{"compound": "CdTiO3", "space_group": "Pmc21", "system": "neutral Ti vacancy, 40-atom cell", "experimental value": "undoped CdTiO3 (Pnma): band gap 2.8 eV (powder, diffuse reflectance)", "method": "HSE06", "remark": "doubtful", "calculated largest gap near E_F [eV]": 1.491}
{"compound": "Be2Cd2Zn3S7", "space_group": "Cm", "system": "Al substituting for Zn (site 3 of 3), 1 in 6", "method": "HSE06", "calculated largest gap near E_F [eV]": 2.890, "calculated HOMO-LUMO gap [eV]": 0.000}